First-principles data

When SrSn4Se5 [Immm] (-2% uniaxial strain along [010]) is calculated with HISS, the calculated smallest direct gap is 0.530 eV, the energy relative to the unstrained cell is 4.915 meV/atom and the uniaxial stress, positive in tension is -2.925 GPa.
We ran PBE0 on BeCu₂SiS₄ [I4̄2m, #121] and found that its calculated smallest direct gap is 3.558 eV.
In experiments on GaP0.2As0.8 (alloy, F-43m), the band gap is 1.67 eV (polycrystal, 1e+17 carriers per cm³, 300 K, direct, electroreflectance). We ran PBE0 on Ga₅PAs₄ [I4̄, #82] (on the lattice of In5PAs4) and found that its calculated smallest direct gap is 0.416 eV.
We ran DFT-PBEsol on Sc₂InN₃ (scandium indium nitride) [Pmmm, #47] and found that its calculated smallest direct gap is 0.690 eV.
When BeZn4Se3Te2 [Imm2] (-1.5% uniaxial strain along [010]) is calculated with RS-DDH, the calculated smallest direct gap is 2.324 eV.
When ScTaN₂ (scandium tantalum nitride) [R3m, #160] is calculated with sX-LDA (remark: doubtful), the calculated smallest direct gap is 0.513 eV.
When CaTi₂O₅ (calcium titanium oxide) [Pmmn, #59] is calculated with AM05+U, the calculated smallest direct gap is 3.775 eV.
When BaClBr [P4/nmm, #129] (on the lattice of SrClBr) is calculated with DFT-HSE06, the calculated smallest direct gap is 5.941 eV.
When ZnSnP2 (I-42d) is measured, the band gap is 1.62 eV. When chalcopyrite ZnSnP₂ is calculated with TASK, the calculated smallest direct gap is 1.896 eV.
When Ca₃Sb₂S₄Te₂ [R3̄m, #166] is calculated with HISS+SOC, the calculated smallest direct gap is 1.374 eV.
We ran DFT-PBEsol on PbZn₄S₄Te [R3m, #160] (on the lattice of CdZn4S4Te) and found that its calculated smallest direct gap is 0.539 eV.
We ran DFT-PBEsol on CsZn₄P₂As [P4/mmm, #123] (remark: doubtful: the gap is so narrow that the bands may be crossed or inverted) and found that its calculated smallest direct gap is 0.118 eV.
We ran evGW0@r2SCAN on CdHgZn₂S₄ (cadmium mercury zinc sulfide) [Cm, #8] (-0.75% uniaxial strain along [010]) and found that its calculated smallest direct gap is 2.164 eV.
When In₃GaP₃As [Pmm2, #25] is calculated with MS0, the calculated smallest direct gap is 0.824 eV.
We ran DFT-HSE06 on CsNa₂P (cesium sodium phosphide) [Pmmn, #59] and found that its calculated smallest direct gap is 1.008 eV and its hole mass (harmonic mean over directions) is 1.154 m_e.
As measured, BiSeBr (Pnma) has a smallest direct gap of 1.54 eV (film, room-temperature photoluminescence peak). When BiSeBr [P2₁/m, #11] is calculated with GW (G0W0 from PBE), the calculated smallest direct gap is 2.447 eV.
When I₃F [Cmc2₁, #36] is calculated with sX-LDA, the calculated smallest direct gap is 1.973 eV and the hole mass (harmonic mean over directions) is 1.422 m_e.
Experiment gives Ga2AlN3 (alloy, P63mc) a band gap of 4.09 eV (film, photoluminescence peak). We ran DFT (LDA) on Ga₂AlN₃ (gallium aluminum nitride) [I4̄m2, #119] (at 2.5 GPa) and found that its calculated smallest direct gap is 2.712 eV.
When MnPtO3 [R-3] is calculated with B3PW91, the calculated smallest direct gap is 3.301 eV and the largest spin moment on one atom is 4.520 μB.
When Sc2InGaN4 [P3m1] is calculated with rSCAN, the calculated smallest direct gap is 1.737 eV.
We ran DFT-PBEsol on In2GaAlO6 [P-6m2] (+2.4% biaxial strain in the (0001) plane, other dimensions held) and found that its calculated smallest direct gap is 1.748 eV.
We ran DFT-r2SCAN on GaAl₂PAs₂ [I4̄m2, #119] (-1% uniaxial strain along [001]) and found that its calculated smallest direct gap is 1.798 eV.
We ran optB86b-vdW on Tl₄AgBr₃I₂ [C2/m, #12] and found that its calculated smallest direct gap is 2.163 eV.
We ran DFT-r2SCAN on KCuO (potassium copper oxide) [Cmcm, #63] and found that its calculated smallest direct gap is 1.347 eV.